DFT results

At the rev-vdW-DF2 level, PdTaNbTe6 [Cm, No. 8] (remark: doubtful: it includes the strain energy of another functional's geometry) shows a formation energy of -0.31 eV atom⁻¹.

At the r²SCAN level, EuRu2SiP [I4mm, No. 107] shows a formation energy of -0.99 eV atom⁻¹.

At the RPA@r2SCAN level, TaS2 [P-6m2, No. 187] shows a formation energy of -1.25 eV atom⁻¹. When TaS2 (P63/mmc) is measured, the formation enthalpy is -354 kJ/mol (powder, Kubaschewski's thermochemical tables).

At the LDA level, CsGeF3 [R3c, No. 161] (remark: doubtful: it includes the strain energy of another functional's geometry) shows a formation energy of -2.61 eV atom⁻¹.

According to r²SCAN, ZrNi2Sn [P63/mmc, No. 194] has a formation energy of -0.54 eV atom⁻¹.

At the r2SCAN+rVV10 level, GeC2O4 [C2/c, No. 15] shows a formation energy of -1.17 eV atom⁻¹.

According to PET-OMAD-S (machine-learned potential), Zr3GeN [Cmcm] has a formation energy of -1.32 eV atom⁻¹.

According to HSE06, W4NiGaS8 [F-43m, No. 216] has a formation energy of -0.66 eV atom⁻¹.

According to SevenNet-l3i5 (machine-learned potential), Nb4MoSi3 [I4/mcm, No. 140] has a formation energy of -0.61 eV atom⁻¹.

According to HSE06, CaGeSeO6 [P312, No. 149] has a formation energy of -1.66 eV atom⁻¹.

At the WC level, NbWPd8 [P4/m, No. 83] (remark: doubtful: it includes the strain energy of another functional's geometry) shows a formation energy of -0.25 eV atom⁻¹.

According to RPA@r2SCAN, Sr2ZrHfO6 [C2/m, No. 12] has a formation energy of -3.62 eV atom⁻¹.

At the r²SCAN level, Sc4RhPd2Ga [R-3m, No. 166] shows a formation energy of -0.90 eV atom⁻¹.

At the r²SCAN level, CaHfPb2O6 [F-43m] (remark: doubtful: two programs disagree under PBEsol) shows a formation energy of -2.27 eV atom⁻¹.

At the rev-vdW-DF2 level, NbMo2O8 [P-3m1, No. 164] shows a formation energy of -2.30 eV atom⁻¹.

At the PBEsol level, Sn4Ge4SeSTe6 [P-1, No. 2] shows a formation energy of -0.20 eV atom⁻¹.

At the PBEsol level, Sr2SnGeO6 [C2/m, No. 12] shows a formation energy of -2.35 eV atom⁻¹.

According to PBEsol, WCrIr6 [P4/mmm] has a formation energy of -0.27 eV atom⁻¹.

At the HSE06 level, MgAl2Se4 [Ima2, No. 46] (atomic ordering with Ima2 symmetry) shows a formation energy of -1.10 eV atom⁻¹.

According to N12, NaCu2SbS4 [I-42m, No. 121] has a formation energy of -0.35 eV atom⁻¹.

According to PET-MAD-S 1.6 (machine-learned potential), BaAs [P-6m2] has a formation energy of -1.28 eV atom⁻¹.

At the AM05 level, TaNb2CN2 [P-3m1, No. 164] (remark: doubtful: it includes the strain energy of another functional's geometry) shows a formation energy of -1.06 eV atom⁻¹.

According to optB86b-vdW, Ta2SnTe6 [C2/m, No. 12] (remark: doubtful: it includes the strain energy of another functional's geometry) has a formation energy of -0.26 eV atom⁻¹.

According to optB88-vdW, TiAu6In [C2/m, No. 12] (remark: doubtful: it includes the strain energy of another functional's geometry) has a formation energy of -0.20 eV atom⁻¹.

According to GAM, Zn4SbP3I4 [Cm, No. 8] (remark: doubtful: it includes the strain energy of another functional's geometry) has a formation energy of -0.28 eV atom⁻¹.

At the PBEsol level, TiWMo2Si2Ge6 [Imm2] shows a formation energy of -0.29 eV atom⁻¹.

According to LDA, TiRhCoCu [Pmmm, No. 47] (remark: doubtful: it includes the strain energy of another functional's geometry) has a formation energy of -0.41 eV atom⁻¹.

According to HSE06, Cu2HgSiS4 [I-42m, No. 121] has a formation energy of -0.51 eV atom⁻¹.

According to r²SCAN, KScIn2Br6 [R3, No. 146] (80% unlike-species pairs, R3 ordering) has a formation energy of -1.58 eV atom⁻¹.

According to SCAN, Pb3Zn2S4Se [R3m, No. 160] (remark: doubtful: it includes the strain energy of another functional's geometry) has a formation energy of -0.54 eV atom⁻¹.

At the HSE06 level, double perovskite Ba2ZnMoO6 shows a formation energy of -2.43 eV atom⁻¹.

According to TM, TaNi2Si2 [I4/mmm, No. 139] has a formation energy of -0.61 eV atom⁻¹.